Calculated properties

Within r2SCAN+rVV10, Hf₂SnSe₅ (Pmmn) is found to have a net magnetic moment of 0.00 μB per atom.
TmAu (Cmcm) was studied in PBE, where its density equals 13.15 g/cm³, its energy above competing phases equals -87 meV/atom and its states at Fermi level equals 0.71 per eV per atom.
Within HSE06, Rb₂Mg₂O₃ (I2₁3) is found to have a net magnetic moment of 0.00 μB per atom.
Within r2SCAN, Cs₂NaVF₆ (R3̄m) is found to have a largest atomic moment of 1.54 μB and a magnetisation of 0.00 T.
UNpSe5 (P42mc) (temperature: 300) was studied in PET-OMat, anharmonic (SCPH), static frequency at 300 K, on a structure that the potential relaxed and DFT didn't, where its static frequency of the lowest optical mode at Γ at 300 K by SCPH in a learned potential equals 35 cm⁻¹.
Within HSE06, Cs₂AgBaCl₆ (Fm3̄m) is found to have a computed least direct gap of 1.12 eV.
NaNi₂FeO₆ (P1) was studied in r2SCAN, where its density equals 4.13 g/cm³, its energy above competing phases equals 40 meV/atom and its cohesive energy equals 4.49 eV/atom.
PbHgF4 (I41/amd) was studied in HSE06, where its computed least direct gap equals 4.08 eV.
BaTiF6 (R-3m) was studied in r2SCAN+rVV10, where its shear modulus equals 30 GPa and its Young's modulus equals 77 GPa.
Within r2SCAN+U, Li₂Mn₃F₁₂ (P1̄) is found to have a net magnetic moment of 0.65 μB per atom.
Na2MnCl4 (Pbam) was studied in r2SCAN+U, where its largest altermagnetic splitting equals 0.03 eV and its lead of the best altermagnetic order over the best other equals 0.0 meV per magnetic atom.
Tl₂CaF₄ (Pbam) was studied in r2SCAN, where its density equals 6.51 g/cm³, its energy above competing phases equals 51 meV/atom and its cohesive energy equals 4.24 eV/atom.
Within r2SCAN, NaGdHgO3 (P21/m) is found to have a volume of 15.6 Å³ per atom.
Within PBE, La₂Ni₃Rh (R3̄m) (element: H) is found to have a mean binding energy of the H that fills it of 0.18 eV.
Within PBE+U, Ba3CaMn3O9 (P-6m2) is found to have a computed least direct gap of 1.40 eV.
FeSnO₂F₂ (Pmn2₁) (start: HSE06) was studied in spin-polarised G₀W₀@HSE06, where its margin from the conduction edge up to the lowest empty d level by G0W0 from HSE06 equals 3.21 eV.
Mg₂NbN₃ (C2/c) was studied in HSE06, where its volume equals 10.2 Å³ per atom.
As measured, CoRh2O4 (Fd-3m) has a highest magnon energy of 3.8 meV (roughly, at 4 K, by inelastic neutron scattering, on a powder) and a Curie-Weiss temperature of -31 K (spinel). Within r2SCAN+U fit to orders, spinel cobalt rhodium oxide is found to have a magnon bandwidth by the fit to orders of 5 meV, a Curie-Weiss temperature by the fit to orders of -19 K and a magnon speed by the fit to orders of 1.6 km/s.
LaRuSi₃ (I4mm) was studied in rev-vdW-DF2, where its formation energy equals -0.71 eV per atom.
Within r2SCAN, EuPd₃ (Pm3̄m) is found to have a volume of 17.9 Å³ per atom.
Cd(NH3)(NH2)I (Cm) was studied in optB86b-vdW, where its volume equals 14.0 Å³ per atom.
Within vdW-DF-cx, Mg(OH)₂·H₂O (P1) is found to have a net magnetic moment of 0.00 μB per atom.
When OsCl4 (phase not stated) is measured, the density is 4.38 g/cm³ (293 K). Within r2SCAN+rVV10, OsCl₄ (osmium(IV) chloride) (I4/mmm) is found to have a density of 4.75 g/cm³, a cohesive energy of 3.18 eV/atom and a states at Fermi level of 0.218 per eV per atom.
Within r2SCAN+rVV10, LaGdO3 (P3m1) is found to have a volume of 15.1 Å³ per atom.